Simulation summary

[r2SCAN meta-GGA] trigonal MgBa₂F₆(10-10) in P-3m1, 14.9 Å film: ionization potential = 6.1 eV
[HISS] orthorhombic Sn₂CaO₃ in Pnma, nanosheet, 1 layer: ionization potential = 5.6 eV
[N12-SX] rhombohedral NbRbCl₆(11-20) in R-3, 4.7 Å film: ionization potential = 8.3 eV
[r2SCAN meta-GGA] ceria (CeO₂) in Fm-3m, (111) surface, 12.5 Å film: ionization potential = 6.6 eV [expt.: CeO2 (Fm-3m): ionisation energy = 7.55 eV (film, (111) face, photoelectron spectroscopy)]
[DFT-LDA] monoclinic SnPb₅S₆(110) in P2/m, 3.6 Å film: ionization potential = 4.2 eV
[HSE06 hybrid DFT] monoclinic ZnLiNaO₂(100) in C2/m, 21.1 Å film: ionization potential = 5.0 eV
[GGA-PBEsol] orthorhombic ordered PbSe₀.₅Te₀.₅(100) in Pmn2₁, 11.4 Å film: ionization potential = 4.6 eV
[r2SCAN+D3(BJ)] rhombohedral ordered Hf₀.₂₅Zr₀.₇₅S₂ in R-3m, nanosheet, 1 layer: ionization potential = 6.8 eV
[GGA-PBEsol] Rb2MnHgCl6 in R-3, (11-20) surface, 10.9 Å film (remark: not the ground state): ionization potential = 5.7 eV
[AM05] LuAgTe2 in P-421m, (100) surface, 10.3 Å film: ionization potential = 5.2 eV
[DFT-LDA] SnHfSe3 in P21/m, sheet, 2 layers: ionization potential = 5.2 eV
[GGA-PBEsol] KNa2Sb, (110) film, about 8 Å thick: ionization potential = 3.3 eV
[GGA-PBEsol] rhombohedral RbBrF₆(11-20) in R-3m, 7.8 Å film: ionization potential = 8.5 eV
[r2SCAN meta-GGA] tetragonal ZnCu₂Cl₄(101) in I-42m, 14.2 Å film: ionization potential = 5.7 eV
[r2SCAN+rVV10] rutile TiO₂(001), 7.4 Å film: ionization potential = 6.0 eV [expt.: ionisation energy = 7.36 eV (single crystal, (001) face, photoelectron spectroscopy)]
[HSE06 hybrid DFT] cubic HgSr₂Ge(110) in Fm-3m, 10.9 Å film: ionization potential = 2.9 eV
[HSE06+D3] HfZrSnS6 in R3, sheet, 3 layers: ionization potential = 7.3 eV
[r2SCAN meta-GGA] monoclinic IrTaO₄(100) in C2/m, 11.9 Å film: ionization potential = 6.6 eV
[HSEsol] monoclinic ordered PtS₀.₅Se₁.₅ in Cm, nanosheet, 2 layers (remark: doubtful: this k-mesh is coarse for a metal): ionization potential = 5.9 eV
[HSE06 hybrid DFT] In2PAs in Pca21, (110) surface, 10.3 Å film: ionization potential = 5.0 eV
[HSE06 hybrid DFT] orthorhombic HgSr₂AsSb(110) in Cmc2₁, 8.8 Å film: ionization potential = 3.1 eV
[DFT-LDA] monoclinic Ga₂NP(010) in Cm, 7.0 Å film: ionization potential = 5.2 eV
[HSEsol] Ga2Ti2O7 in P21/c, (010) surface, 14.7 Å film: ionization potential = 8.4 eV
[vdW-DF2] tetragonal ordered Mg₀.₅Cd₀.₂₅Zn₀.₂₅O(100) in I-42m, 4.7 Å film: ionization potential = 6.4 eV
[r2SCAN+D3(BJ)-ATM] orthorhombic Zn₂MgSSe₂(010) in Imm2, 10.0 Å film: ionization potential = 6.1 eV
[r2SCAN meta-GGA] orthorhombic RbCs₂I₃(100) in Immm, 10.6 Å film: ionization potential = 5.4 eV
[DFT-LDA] tetragonal GeSiC(110) in I4₁md, 14.2 Å film: ionization potential = 5.2 eV
[DFT-LDA] monoclinic GaInS₂Se(010) in Cm, 3.8 Å film: ionization potential = 6.0 eV
[GGA-PBEsol] orthorhombic ordered Ga₀.₆Al₀.₄P₀.₈Sb₀.₂(010) in Imm2, 7.9 Å film: ionization potential = 4.7 eV
[vdW-DF2] MoReS4 in Cm, sheet, 1 layer: ionization potential = 5.0 eV
[r2SCAN meta-GGA] Ba2MgS2I2 in I4/mmm, (100) surface, 12.4 Å film: ionization potential = 4.5 eV
[HISS+SOC] Cs2Cd2OSe2 in C2/m, (010) surface, 8.7 Å film: ionization potential = 5.1 eV